Relaxed structures from a DFT study of Mo on Si's site in Si2CN4 (Aea2)

They can include metastable forms and reference structures, such as a clean host or a free molecule. Learned potentials proposed many of the starting structures, and made any amorphous part.

A periodic cell (C12MoN48Si23, charge -2), relaxed in HSE06 with forces of up to 0.20 eV/Å left:
84
Lattice="10.9346 0 0 5.4673 -6.963 -7.2743 5.4673 6.963 -7.2743" pbc="T T T"
C 10.922 0.149 -14.367
C 16.367 0.026 -14.347
N 13.766 -1.193 -11.956
N 19.329 -1.185 -11.854
C 19.08 -0.01 -11.87
C 13.656 -0.004 -11.844
N 18.772 1.146 -11.791
N 13.547 1.179 -11.662
Si 7.642 -4.168 -9.74
Si 13.148 -4.118 -9.713
Si 10.387 -2.824 -9.712
Si 15.874 -2.8 -9.717
Si 11.501 2.825 -9.707
Si 16.937 2.861 -9.714
Si 8.758 4.13 -9.729
Si 14.235 4.168 -9.696
N 10.711 -1.174 -9.462
N 16.252 -1.154 -9.479
C 10.92 0.008 -9.47
C 16.403 0.035 -9.497
N 16.55 1.227 -9.466
N 11.119 1.191 -9.42
N 17.042 -3.852 -9.122
N 11.629 -3.759 -8.965
N 8.886 -3.234 -8.965
N 14.343 -3.129 -8.985
N 7.533 3.185 -8.965
N 13.01 3.195 -8.953
N 10.27 3.787 -8.959
N 15.74 3.823 -8.958
Mo 5.964 -4.886 -7.37
Si 11.483 -4.113 -7.285
Si 8.702 -2.913 -7.265
Si 14.267 -2.836 -7.271
Si 7.672 2.784 -7.295
Si 13.202 2.848 -7.276
Si 10.418 4.15 -7.287
Si 15.979 4.312 -7.286
N 11.071 -5.75 -7.058
N 8.272 -1.261 -7.061
N 13.804 -1.181 -7.062
C 8.158 -0.067 -7.095
C 13.673 0.009 -7.063
N 8.043 1.133 -7.086
N 5.63 5.819 -7.14
N 13.528 1.206 -7.017
N 10.713 5.803 -7.044
N 15.529 -5.974 -6.598
N 10.282 -3.121 -6.551
N 14.417 3.834 -6.56
N 7.643 -3.969 -6.495
N 12.992 -3.784 -6.537
N 15.729 -3.191 -6.547
N 6.169 3.152 -6.548
N 11.671 3.232 -6.54
N 8.914 3.731 -6.549
Si 13.149 -4.163 -4.866
Si 4.968 -2.873 -4.922
Si 10.417 -2.779 -4.869
Si 6.011 2.795 -4.88
Si 11.485 2.87 -4.863
Si 8.728 4.15 -4.89
Si 14.248 4.159 -4.891
Si 7.717 -4.166 -4.833
C 10.911 0.054 -4.655
N 5.299 -1.213 -4.579
N 10.751 -1.133 -4.626
C 5.469 -0.029 -4.616
N 5.632 1.167 -4.589
N 11.058 1.244 -4.64
N 13.045 3.14 -4.161
N 6.198 -3.779 -4.095
N 11.648 -3.716 -4.113
N 3.464 -3.248 -4.103
N 8.923 -3.158 -4.095
N 7.529 3.166 -4.124
N 4.808 3.774 -4.113
N 10.256 3.858 -4.15
N 2.952 -1.168 -2.282
N 8.344 -1.168 -2.185
C 8.202 0.022 -2.199
N 8.038 1.21 -2.18
C 2.675 -0.013 -2.145
N 2.4 1.156 -1.977

A periodic cell (C12MoN48Si23, charge -2, net moment 4 μB), relaxed in HSE06 with forces of up to 0.17 eV/Å left:
84
Lattice="10.9346 0 0 5.4673 -6.963 -7.2743 5.4673 6.963 -7.2743" pbc="T T T"
C 16.388 0.041 -14.36
C 21.46 -0.178 -14.206
N 19.397 -1.161 -11.898
N 13.897 -1.134 -11.889
C 13.66 0.044 -11.86
C 19.111 0.004 -11.884
N 13.425 1.216 -11.769
N 18.791 1.156 -11.787
Si 7.714 -4.176 -9.76
Si 13.178 -4.115 -9.712
Si 15.947 -2.885 -9.683
Si 10.425 -2.807 -9.723
Si 16.935 2.781 -9.721
Si 11.473 2.859 -9.729
Si 8.713 4.12 -9.691
Si 14.231 4.156 -9.703
N 10.763 -1.157 -9.512
C 10.941 0.029 -9.516
C 16.433 -0.044 -9.486
N 11.114 1.216 -9.475
N 16.537 1.156 -9.484
N 16.325 -1.234 -9.443
N 17.134 -3.919 -9.11
N 11.665 -3.739 -8.963
N 8.929 -3.207 -8.979
N 14.401 -3.19 -8.956
N 12.98 3.223 -8.961
N 15.726 3.734 -8.958
N 7.513 3.126 -8.947
N 10.241 3.786 -8.948
Mo 5.843 -4.814 -7.258
Si 11.488 -4.097 -7.285
Si 8.724 -2.871 -7.293
Si 14.219 -2.771 -7.271
Si 7.702 2.78 -7.272
Si 13.154 2.85 -7.289
Si 15.941 4.112 -7.288
Si 10.404 4.174 -7.286
N 13.581 -1.168 -7.23
N 11.071 -5.733 -7.073
N 8.377 -1.205 -7.108
C 8.263 -0.018 -7.078
C 13.558 0.024 -7.148
N 10.766 5.814 -7.057
N 8.167 1.182 -7.001
N 13.516 1.224 -7.031
N 5.568 5.66 -7.029
N 15.314 -6.151 -6.718
N 14.395 3.804 -6.565
N 7.608 -3.842 -6.529
N 12.993 -3.78 -6.527
N 10.289 -3.113 -6.549
N 15.669 -2.936 -6.495
N 6.172 3.065 -6.539
N 11.642 3.233 -6.542
N 8.891 3.809 -6.537
Si 13.131 -4.155 -4.857
Si 7.66 -4.098 -4.887
Si 4.895 -2.759 -4.864
Si 10.406 -2.786 -4.864
Si 6.045 2.803 -4.851
Si 11.504 2.864 -4.861
Si 8.765 4.193 -4.86
Si 14.257 4.166 -4.894
N 11.143 1.219 -4.656
N 10.761 -1.148 -4.591
C 10.954 0.036 -4.644
C 5.452 0.019 -4.471
N 5.74 1.184 -4.518
N 5.167 -1.138 -4.357
N 13.045 3.199 -4.17
N 11.619 -3.753 -4.108
N 6.157 -3.701 -4.109
N 3.415 -3.236 -4.069
N 8.901 -3.156 -4.101
N 7.546 3.231 -4.11
N 4.824 3.784 -4.126
N 10.274 3.819 -4.123
N 2.767 1.16 -2.386
C 2.792 -0.032 -2.279
N 8.022 1.191 -2.258
C 8.237 0.015 -2.212
N 2.831 -1.228 -2.141
N 8.443 -1.167 -2.136

A periodic cell (C12MoN48Si23, charge -4, net moment 2 μB), relaxed in HSE06 with forces of up to 0.32 eV/Å left:
84
Lattice="10.9346 0 0 5.4673 -6.963 -7.2743 5.4673 6.963 -7.2743" pbc="T T T"
C 16.388 0.057 -14.356
N 13.87 -1.138 -11.89
N 19.296 -1.231 -11.774
C 13.693 0.051 -11.802
C 18.938 -0.09 -11.75
N 18.52 1.042 -11.657
N 13.526 1.226 -11.643
Si 8.706 4.035 -9.753
Si 7.657 -4.228 -9.693
Si 13.177 -4.061 -9.656
Si 10.389 -2.804 -9.661
Si 16.931 2.807 -9.748
Si 11.495 2.885 -9.709
Si 14.251 4.196 -9.686
Si 15.978 -2.887 -9.644
N 16.398 -1.23 -9.46
N 10.68 -1.131 -9.467
C 10.93 0.043 -9.486
N 11.177 1.219 -9.452
C 16.46 -0.028 -9.428
N 16.521 1.17 -9.342
N 17.074 -4.001 -9.053
N 14.399 -3.096 -8.959
N 11.659 -3.694 -8.912
N 8.893 -3.24 -8.938
N 7.52 3.108 -8.921
N 12.99 3.274 -8.925
N 10.232 3.766 -8.927
N 15.724 3.77 -8.912
Si 14.252 -2.7 -7.264
Si 7.681 2.781 -7.252
Si 13.19 2.921 -7.258
Si 10.401 4.18 -7.275
Si 15.968 4.256 -7.279
C 5.751 -6.879 -7.2
Si 11.532 -4.065 -7.211
Si 8.702 -2.927 -7.236
N 13.541 -1.104 -7.231
N 11.125 -5.729 -7.071
N 8.331 -1.236 -7.063
C 13.551 0.087 -7.125
N 5.559 5.825 -7.11
N 10.711 5.834 -7.063
Mo 5.621 -4.971 -7.033
C 8.192 -0.05 -7.03
N 8.066 1.151 -6.952
N 13.538 1.287 -6.981
N 7.614 -3.945 -6.501
N 13.061 -3.768 -6.549
N 10.285 -3.12 -6.517
N 15.739 -2.721 -6.522
N 6.181 3.178 -6.497
N 11.671 3.291 -6.511
N 8.907 3.773 -6.505
N 14.426 3.878 -6.516
N 15.162 -5.325 -5.892
Si 13.84 -4.583 -5.193
Si 7.697 -4.11 -4.851
Si 4.963 -2.753 -4.867
Si 10.448 -2.82 -4.806
Si 6.043 2.843 -4.826
Si 11.498 2.87 -4.84
Si 14.242 4.137 -4.832
Si 8.773 4.191 -4.83
C 10.903 0.056 -4.684
N 11.072 1.248 -4.7
N 10.711 -1.119 -4.644
N 5.709 1.212 -4.556
C 5.458 0.038 -4.452
N 5.206 -1.12 -4.288
N 6.226 -3.657 -4.068
N 11.592 -3.717 -4.05
N 3.519 -3.354 -4.092
N 8.882 -3.092 -4.084
N 13.044 3.138 -4.127
N 7.546 3.238 -4.07
N 4.817 3.793 -4.069
N 10.285 3.84 -4.1
C 2.774 -0.089 -2.3
N 2.733 1.109 -2.336
N 2.844 -1.287 -2.242
C 8.252 0.066 -2.159
N 8.016 1.242 -2.187
N 8.457 -1.115 -2.106

A periodic cell (C12MoN48Si23, charge -1, net moment 1 μB), relaxed in HSE06 with forces of up to 0.15 eV/Å left:
84
Lattice="10.9346 0 0 5.4673 -6.963 -7.2743 5.4673 6.963 -7.2743" pbc="T T T"
C 21.641 -0.206 -14.275
C 16.43 0.027 -14.333
N 19.332 -1.167 -11.924
C 13.641 0.043 -11.87
C 19.166 0.022 -11.924
N 13.341 1.203 -11.863
N 18.994 1.207 -11.873
N 13.943 -1.121 -11.821
Si 7.796 -4.204 -9.789
Si 13.172 -4.154 -9.696
Si 15.962 -2.933 -9.671
Si 10.446 -2.787 -9.719
Si 16.936 2.72 -9.702
Si 11.445 2.873 -9.717
Si 14.23 4.127 -9.694
Si 8.671 4.133 -9.629
N 10.774 -1.143 -9.502
C 10.939 0.044 -9.512
N 16.589 1.084 -9.482
N 11.1 1.232 -9.477
N 16.322 -1.297 -9.359
C 16.455 -0.11 -9.445
N 17.202 -3.952 -9.152
N 8.951 -3.199 -8.978
N 12.951 3.236 -8.951
N 11.674 -3.73 -8.944
N 14.435 -3.288 -8.9
N 7.503 3.089 -8.92
N 15.713 3.66 -8.946
N 10.218 3.797 -8.926
N 13.447 -1.142 -7.389
Mo 5.709 -4.198 -7.26
Si 11.491 -4.11 -7.271
Si 8.749 -2.841 -7.3
Si 14.134 -2.69 -7.287
Si 13.127 2.857 -7.283
Si 15.924 4.036 -7.281
Si 10.391 4.175 -7.259
C 13.488 0.046 -7.22
Si 7.703 2.77 -7.239
N 8.424 -1.183 -7.121
C 8.311 0.002 -7.054
N 15.932 -6.003 -7.004
N 11.147 -5.752 -7.043
N 13.51 1.23 -7.028
N 10.786 5.804 -7.028
N 8.219 1.196 -6.939
N 5.53 5.577 -6.947
N 14.381 3.784 -6.56
N 7.559 -3.753 -6.536
N 12.986 -3.728 -6.503
N 10.272 -3.161 -6.528
N 6.164 3.022 -6.518
N 11.62 3.211 -6.525
N 8.871 3.831 -6.517
N 15.584 -2.738 -6.407
Si 7.619 -4.098 -4.891
Si 14.252 4.167 -4.895
Si 13.136 -4.125 -4.839
Si 10.395 -2.832 -4.842
Si 6.05 2.826 -4.826
Si 11.504 2.822 -4.846
Si 8.774 4.202 -4.836
Si 4.852 -2.657 -4.737
N 10.783 -1.2 -4.577
C 10.971 -0.013 -4.623
N 11.163 1.171 -4.627
N 5.726 1.214 -4.475
C 5.436 0.064 -4.354
N 5.151 -1.088 -4.165
N 13.065 3.163 -4.183
N 11.606 -3.821 -4.094
N 6.116 -3.678 -4.11
N 8.881 -3.194 -4.09
N 7.551 3.244 -4.083
N 4.825 3.811 -4.122
N 10.273 3.778 -4.104
N 3.362 -3.156 -4.023
N 2.861 1.147 -2.341
C 2.8 -0.043 -2.202
C 8.255 -0.015 -2.201
N 7.977 1.149 -2.249
N 8.527 -1.182 -2.119
N 2.745 -1.233 -2.021

A periodic cell (C12MoN48Si23, charge +2), relaxed in DD-RSH-CAM with forces of up to 0.16 eV/Å left:
84
Lattice="10.9346 0 0 5.4673 -6.963 -7.2743 5.4673 6.963 -7.2743" pbc="T T T"
C 10.906 -0.16 -14.302
C 16.392 0.003 -14.338
N 13.844 -1.171 -11.878
N 19.313 -1.173 -11.929
C 13.673 0.003 -11.921
C 19.14 0.006 -11.931
N 13.493 1.185 -11.936
N 18.975 1.186 -11.897
Si 7.771 -4.176 -9.759
Si 15.829 -2.74 -9.751
Si 13.152 -4.163 -9.693
Si 10.443 -2.798 -9.703
Si 11.452 2.818 -9.676
Si 16.942 2.814 -9.704
Si 8.717 4.139 -9.666
Si 14.201 4.157 -9.671
C 10.934 0.009 -9.478
C 16.425 0.006 -9.482
N 11.118 1.184 -9.472
N 16.608 1.173 -9.499
N 10.748 -1.169 -9.44
N 16.245 -1.176 -9.407
N 17.126 -3.736 -9.019
N 11.659 -3.753 -8.934
N 8.93 -3.212 -8.946
N 14.405 -3.226 -8.916
N 7.493 3.195 -8.922
N 12.957 3.215 -8.937
N 15.699 3.718 -8.931
N 10.228 3.772 -8.93
Mo 5.962 -4.157 -7.286
Si 11.472 -4.162 -7.272
Si 8.812 -2.773 -7.298
Si 14.109 -2.768 -7.283
Si 7.687 2.793 -7.264
Si 13.111 2.828 -7.272
Si 15.864 3.986 -7.265
Si 10.394 4.161 -7.263
N 11.109 -5.782 -7.052
N 13.795 -1.16 -7.07
C 8.212 -0.013 -7.07
C 13.626 0.023 -7.083
N 8.084 1.164 -7.055
N 13.458 1.193 -7.056
N 5.59 -5.91 -7.006
N 8.327 -1.205 -7.043
N 5.308 5.649 -7.014
N 10.732 5.793 -7.033
N 7.544 -3.751 -6.485
N 12.974 -3.772 -6.506
N 10.257 -3.194 -6.508
N 6.172 3.112 -6.498
N 11.62 3.21 -6.513
N 14.364 3.734 -6.511
N 8.883 3.776 -6.517
N 15.641 -3.133 -6.45
Si 11.464 2.82 -4.852
Si 8.721 4.151 -4.857
Si 14.211 4.161 -4.856
Si 7.698 -4.145 -4.76
Si 13.137 -4.148 -4.833
Si 10.421 -2.793 -4.838
Si 6.009 2.812 -4.815
Si 4.921 -2.766 -4.74
N 5.302 -1.161 -4.583
N 10.757 -1.157 -4.64
C 5.474 0.02 -4.575
C 10.935 0.021 -4.63
N 11.111 1.2 -4.573
N 5.646 1.192 -4.526
N 6.16 -3.763 -4.087
N 11.636 -3.752 -4.085
N 3.418 -3.192 -4.059
N 8.913 -3.175 -4.07
N 7.514 3.204 -4.078
N 12.991 3.192 -4.112
N 4.783 3.787 -4.094
N 10.237 3.791 -4.107
N 2.9 -1.175 -2.187
C 2.708 -0.008 -2.182
C 8.238 0.002 -2.19
N 8.052 1.179 -2.185
N 8.44 -1.17 -2.143
N 2.494 1.173 -2.117

A periodic cell (C12MoN48Si23, charge +1, net moment 1 μB), relaxed in DD-RSH-CAM with forces of up to 0.12 eV/Å left:
84
Lattice="10.9346 0 0 5.4673 -6.963 -7.2743 5.4673 6.963 -7.2743" pbc="T T T"
C 10.803 -0.191 -14.343
C 16.4 0.016 -14.35
N 13.878 -1.157 -11.864
N 19.343 -1.166 -11.933
C 13.671 0.014 -11.905
C 19.148 0.01 -11.932
N 13.455 1.188 -11.912
N 18.957 1.185 -11.895
Si 7.761 -4.169 -9.746
Si 13.159 -4.158 -9.688
Si 10.44 -2.796 -9.702
Si 15.866 -2.798 -9.727
Si 11.458 2.831 -9.685
Si 16.947 2.787 -9.702
Si 8.707 4.131 -9.654
Si 14.219 4.152 -9.67
N 10.738 -1.157 -9.468
C 10.943 0.017 -9.493
C 16.437 -0.028 -9.485
N 16.629 1.141 -9.514
N 11.148 1.19 -9.477
N 16.248 -1.205 -9.404
N 17.142 -3.782 -9.036
N 11.667 -3.735 -8.928
N 8.937 -3.206 -8.943
N 14.412 -3.24 -8.909
N 7.495 3.17 -8.914
N 12.957 3.237 -8.937
N 15.701 3.678 -8.927
N 10.227 3.77 -8.926
Si 11.475 -4.141 -7.267
Si 8.789 -2.783 -7.287
Si 14.121 -2.749 -7.281
Si 7.694 2.793 -7.253
Si 13.118 2.846 -7.273
Si 15.884 3.983 -7.262
Si 10.397 4.169 -7.262
Mo 5.902 -4.206 -7.25
N 13.673 -1.151 -7.171
N 16.197 -5.948 -7.112
N 11.118 -5.769 -7.052
N 8.374 -1.182 -7.061
C 8.256 0.004 -7.068
C 13.575 0.036 -7.13
N 13.467 1.215 -7.054
N 10.743 5.804 -7.058
N 8.136 1.185 -7.03
N 5.4 5.603 -7.011
N 12.973 -3.754 -6.502
N 7.56 -3.733 -6.488
N 10.261 -3.181 -6.508
N 6.176 3.077 -6.493
N 11.627 3.225 -6.51
N 14.374 3.74 -6.511
N 8.887 3.793 -6.514
N 15.618 -3.024 -6.435
Si 14.225 4.159 -4.855
Si 7.694 -4.13 -4.795
Si 13.138 -4.143 -4.836
Si 10.419 -2.801 -4.837
Si 6.024 2.81 -4.808
Si 11.479 2.827 -4.848
Si 8.737 4.165 -4.849
Si 4.902 -2.756 -4.741
N 10.763 -1.163 -4.623
C 10.951 0.014 -4.634
N 11.14 1.191 -4.6
N 5.245 -1.147 -4.466
C 5.464 0.025 -4.508
N 5.68 1.19 -4.498
N 11.634 -3.763 -4.083
N 6.159 -3.749 -4.093
N 8.912 -3.175 -4.068
N 7.527 3.219 -4.073
N 13.005 3.197 -4.113
N 4.794 3.782 -4.092
N 10.245 3.781 -4.103
N 3.408 -3.198 -4.042
N 2.872 -1.195 -2.15
C 2.727 -0.017 -2.185
C 8.248 -0.001 -2.194
N 2.57 1.169 -2.164
N 8.002 1.164 -2.211
N 8.502 -1.165 -2.134

A periodic cell (C12MoN48Si23, charge -2, net moment 2 μB), relaxed in DD-RSH-CAM with forces of up to 0.19 eV/Å left:
84
Lattice="10.9346 0 0 5.4673 -6.963 -7.2743 5.4673 6.963 -7.2743" pbc="T T T"
C 16.395 0.017 -14.366
C 21.606 0.102 -14.294
N 13.898 -1.158 -11.904
N 19.375 -1.161 -11.896
C 13.663 0.013 -11.89
C 19.11 0.003 -11.888
N 18.797 1.149 -11.782
N 13.435 1.179 -11.822
Si 7.691 -4.132 -9.728
Si 13.159 -4.134 -9.708
Si 15.915 -2.853 -9.69
Si 10.424 -2.809 -9.708
Si 11.494 2.84 -9.704
Si 16.931 2.821 -9.693
Si 8.738 4.127 -9.686
Si 14.233 4.149 -9.689
N 10.772 -1.16 -9.508
N 16.231 -1.184 -9.487
C 10.958 0.017 -9.516
C 16.399 -0.005 -9.504
N 11.144 1.194 -9.479
N 16.559 1.181 -9.48
N 17.127 -3.826 -9.074
N 8.93 -3.199 -8.958
N 11.657 -3.745 -8.947
N 14.388 -3.213 -8.949
N 7.512 3.181 -8.935
N 12.993 3.211 -8.935
N 10.252 3.759 -8.932
N 15.727 3.777 -8.937
Mo 5.862 -4.866 -7.29
Si 11.472 -4.119 -7.275
Si 8.72 -2.861 -7.273
Si 14.233 -2.854 -7.256
Si 7.679 2.81 -7.267
Si 13.186 2.831 -7.268
Si 10.425 4.148 -7.272
Si 15.949 4.275 -7.277
N 11.085 -5.766 -7.086
N 8.396 -1.189 -7.088
N 13.807 -1.189 -7.117
C 8.216 -0.013 -7.086
C 13.663 -0.008 -7.105
N 13.509 1.18 -7.057
N 5.523 5.819 -7.099
N 10.761 5.798 -7.063
N 8.046 1.171 -7.044
N 15.253 -6.034 -6.726
N 7.598 -3.838 -6.515
N 12.958 -3.766 -6.503
N 10.268 -3.153 -6.526
N 15.657 -3.223 -6.475
N 6.181 3.185 -6.527
N 11.665 3.217 -6.521
N 8.919 3.763 -6.519
N 14.412 3.794 -6.542
Si 7.681 -4.124 -4.873
Si 4.924 -2.837 -4.875
Si 6.021 2.817 -4.868
Si 8.756 4.165 -4.854
Si 14.249 4.167 -4.885
Si 13.14 -4.164 -4.841
Si 10.414 -2.801 -4.85
Si 11.506 2.845 -4.846
C 10.948 0.024 -4.654
N 5.215 -1.165 -4.603
N 10.732 -1.148 -4.627
C 5.453 0.001 -4.638
N 5.686 1.175 -4.625
N 11.162 1.196 -4.643
N 6.188 -3.719 -4.081
N 11.641 -3.733 -4.083
N 3.437 -3.239 -4.059
N 8.921 -3.197 -4.081
N 7.523 3.217 -4.103
N 13.042 3.191 -4.141
N 4.804 3.768 -4.1
N 10.263 3.791 -4.114
N 7.984 1.171 -2.275
N 2.93 -1.189 -2.197
N 8.405 -1.172 -2.2
C 2.752 -0.009 -2.21
C 8.205 0.002 -2.244
N 2.579 1.173 -2.179

A periodic cell (C12MoN48Si23, charge -3, net moment 1 μB), relaxed in DD-RSH-CAM with forces of up to 0.12 eV/Å left:
84
Lattice="10.9346 0 0 5.4673 -6.963 -7.2743 5.4673 6.963 -7.2743" pbc="T T T"
C 11.054 0.032 -14.392
C 16.427 0.05 -14.368
N 13.911 -1.142 -11.928
N 19.315 -1.249 -11.831
C 18.995 -0.104 -11.781
C 13.698 0.034 -11.835
N 18.612 1.019 -11.662
N 13.489 1.195 -11.692
Si 16.994 2.77 -9.76
Si 7.641 -4.208 -9.665
Si 13.172 -4.079 -9.666
Si 10.381 -2.792 -9.667
Si 11.515 2.885 -9.7
Si 8.741 4.084 -9.686
Si 14.288 4.181 -9.701
Si 15.96 -2.903 -9.643
N 16.351 -1.227 -9.496
N 10.669 -1.116 -9.495
C 10.941 0.048 -9.506
C 16.454 -0.041 -9.483
N 11.209 1.213 -9.475
N 16.547 1.155 -9.424
N 17.064 -3.977 -9.019
N 11.652 -3.696 -8.935
N 8.893 -3.233 -8.922
N 14.394 -3.139 -8.941
N 7.545 3.113 -8.914
N 13.015 3.293 -8.923
N 10.263 3.766 -8.904
N 15.782 3.759 -8.939
Si 11.512 -4.069 -7.254
Si 14.222 -2.674 -7.266
N 13.556 -1.075 -7.32
Si 13.183 2.908 -7.262
Si 10.423 4.183 -7.255
Si 15.951 4.161 -7.284
Si 8.68 -2.929 -7.221
C 13.552 0.1 -7.178
Si 7.71 2.771 -7.247
N 11.204 -5.75 -7.099
N 8.367 -1.228 -7.051
N 5.418 5.819 -7.102
N 10.716 5.841 -7.059
C 8.202 -0.054 -7.035
N 8.048 1.138 -6.975
N 13.528 1.287 -7.006
Mo 5.438 -4.894 -6.919
N 7.571 -3.91 -6.474
N 12.983 -3.661 -6.531
N 10.261 -3.178 -6.514
N 15.685 -2.679 -6.486
N 6.214 3.207 -6.49
N 11.685 3.288 -6.494
N 8.93 3.757 -6.498
N 14.438 3.829 -6.513
N 15.006 -5.093 -5.899
Si 13.514 -4.369 -5.018
Si 7.708 -4.117 -4.843
Si 10.514 -2.865 -4.834
Si 4.956 -2.716 -4.841
Si 6.048 2.848 -4.817
Si 11.499 2.827 -4.835
Si 14.235 4.11 -4.825
Si 8.784 4.178 -4.829
C 10.967 -0.004 -4.699
N 11.111 1.183 -4.73
N 10.811 -1.181 -4.643
N 5.721 1.217 -4.601
C 5.473 0.055 -4.464
N 5.227 -1.092 -4.274
N 11.747 -3.784 -4.116
N 6.238 -3.637 -4.056
N 8.98 -3.191 -4.07
N 13.031 3.126 -4.105
N 7.542 3.251 -4.069
N 4.81 3.782 -4.07
N 10.276 3.78 -4.088
N 3.51 -3.263 -4.035
N 2.677 1.117 -2.256
N 8.522 -1.116 -2.202
C 2.764 -0.068 -2.21
C 8.269 0.051 -2.222
N 7.999 1.213 -2.22
N 2.858 -1.258 -2.126

A periodic cell (C12MoN48Si23, charge -4), relaxed in DD-RSH-CAM with forces of up to 0.11 eV/Å left:
84
Lattice="10.9346 0 0 5.4673 -6.963 -7.2743 5.4673 6.963 -7.2743" pbc="T T T"
C 16.395 0.05 -14.373
N 13.898 -1.119 -11.915
N 19.292 -1.235 -11.76
C 18.992 -0.085 -11.8
C 13.697 0.057 -11.816
N 18.615 1.052 -11.757
N 13.509 1.22 -11.655
Si 7.654 -4.229 -9.689
Si 16.911 2.818 -9.726
Si 11.482 2.881 -9.698
Si 8.693 4.029 -9.744
Si 14.238 4.199 -9.668
Si 13.179 -4.059 -9.645
Si 15.974 -2.885 -9.638
Si 10.39 -2.806 -9.648
N 16.379 -1.223 -9.47
N 10.671 -1.128 -9.475
C 10.93 0.038 -9.494
C 16.46 -0.03 -9.45
N 11.186 1.205 -9.468
N 16.541 1.161 -9.384
N 17.077 -3.988 -9.05
N 11.664 -3.688 -8.896
N 8.902 -3.261 -8.919
N 14.405 -3.106 -8.944
N 7.497 3.126 -8.902
N 12.965 3.3 -8.906
N 10.213 3.744 -8.911
N 15.692 3.747 -8.872
Si 14.24 -2.669 -7.265
N 13.526 -1.081 -7.271
Si 10.387 4.179 -7.267
C 5.816 -6.926 -7.245
Si 11.541 -4.077 -7.2
Si 8.702 -2.935 -7.223
C 13.527 0.101 -7.154
Si 7.679 2.778 -7.241
Si 13.169 2.929 -7.246
Si 15.951 4.244 -7.25
N 11.168 -5.75 -7.083
Mo 5.69 -5.065 -7.054
N 8.358 -1.232 -7.071
N 5.506 5.816 -7.082
N 10.686 5.839 -7.094
C 8.195 -0.056 -7.046
N 8.045 1.137 -6.982
N 13.505 1.292 -7.008
N 13.074 -3.762 -6.55
N 7.601 -3.922 -6.466
N 10.279 -3.159 -6.496
N 15.69 -2.697 -6.483
N 6.186 3.185 -6.476
N 11.66 3.305 -6.492
N 8.906 3.758 -6.483
N 14.414 3.857 -6.488
N 15.233 -5.328 -5.948
Si 13.92 -4.555 -5.234
Si 7.692 -4.105 -4.825
Si 10.431 -2.816 -4.793
Si 4.967 -2.722 -4.847
Si 6.043 2.849 -4.807
Si 11.488 2.863 -4.827
Si 14.233 4.133 -4.81
Si 8.77 4.201 -4.817
N 10.684 -1.109 -4.683
C 10.891 0.055 -4.705
N 11.079 1.238 -4.713
N 5.744 1.213 -4.55
C 5.483 0.05 -4.442
N 5.229 -1.099 -4.277
N 6.217 -3.656 -4.054
N 3.54 -3.359 -4.074
N 8.873 -3.094 -4.062
N 13.029 3.143 -4.113
N 7.535 3.268 -4.05
N 10.272 3.822 -4.086
N 11.564 -3.68 -4.008
N 4.804 3.775 -4.05
N 2.848 -1.282 -2.284
C 2.761 -0.091 -2.318
N 2.707 1.101 -2.336
C 8.255 0.071 -2.177
N 8.025 1.242 -2.201
N 8.462 -1.102 -2.132

A periodic cell (C12MoN48Si23, charge -4), relaxed in DD-RSH-CAM with forces of up to 0.14 eV/Å left:
84
Lattice="10.9346 0 0 5.4673 -6.963 -7.2743 5.4673 6.963 -7.2743" pbc="T T T"
C 16.395 0.049 -14.375
N 13.893 -1.127 -11.916
N 19.293 -1.238 -11.754
C 18.969 -0.094 -11.792
C 13.696 0.051 -11.825
N 18.573 1.037 -11.751
N 13.512 1.216 -11.67
Si 7.658 -4.228 -9.686
Si 16.919 2.821 -9.726
Si 11.487 2.878 -9.698
Si 8.695 4.033 -9.746
Si 14.243 4.194 -9.67
Si 13.182 -4.064 -9.645
Si 15.976 -2.883 -9.638
Si 10.395 -2.809 -9.646
N 16.372 -1.219 -9.469
N 10.683 -1.132 -9.478
C 10.935 0.036 -9.499
C 16.458 -0.026 -9.452
N 11.184 1.204 -9.474
N 16.544 1.164 -9.39
N 17.084 -3.977 -9.047
N 11.669 -3.692 -8.895
N 8.903 -3.255 -8.921
N 14.407 -3.111 -8.941
N 7.503 3.129 -8.902
N 12.971 3.294 -8.907
N 10.216 3.745 -8.918
N 15.696 3.743 -8.878
Si 14.24 -2.678 -7.262
N 13.54 -1.084 -7.26
Si 10.391 4.177 -7.272
Si 15.958 4.241 -7.255
C 5.768 -6.91 -7.22
Si 11.535 -4.076 -7.2
Si 8.712 -2.926 -7.225
Si 7.679 2.784 -7.241
Si 13.176 2.927 -7.247
N 11.166 -5.751 -7.084
N 8.369 -1.224 -7.078
C 8.203 -0.048 -7.052
C 13.533 0.098 -7.15
N 5.522 5.807 -7.1
N 10.687 5.838 -7.095
Mo 5.648 -5.024 -7.037
N 8.05 1.144 -6.987
N 13.502 1.289 -7.011
N 7.611 -3.911 -6.473
N 13.061 -3.753 -6.542
N 10.284 -3.151 -6.491
N 15.697 -2.709 -6.49
N 6.185 3.178 -6.473
N 11.664 3.305 -6.495
N 8.911 3.76 -6.487
N 14.42 3.853 -6.49
N 15.199 -5.297 -5.925
Si 13.87 -4.557 -5.209
Si 4.97 -2.734 -4.852
Si 7.694 -4.105 -4.833
Si 10.439 -2.814 -4.788
Si 6.042 2.847 -4.805
Si 11.492 2.865 -4.83
Si 14.235 4.13 -4.813
Si 8.769 4.194 -4.82
N 10.679 -1.106 -4.682
C 10.893 0.057 -4.702
N 11.087 1.239 -4.707
N 5.734 1.212 -4.546
C 5.479 0.047 -4.447
N 5.228 -1.104 -4.29
N 6.22 -3.658 -4.054
N 3.538 -3.36 -4.076
N 8.881 -3.106 -4.062
N 13.031 3.143 -4.111
N 10.273 3.823 -4.087
N 11.582 -3.68 -4.012
N 7.537 3.259 -4.05
N 4.805 3.776 -4.048
N 2.856 -1.279 -2.284
C 2.768 -0.089 -2.313
N 2.711 1.102 -2.328
C 8.256 0.066 -2.178
N 8.027 1.237 -2.202
N 8.46 -1.107 -2.134
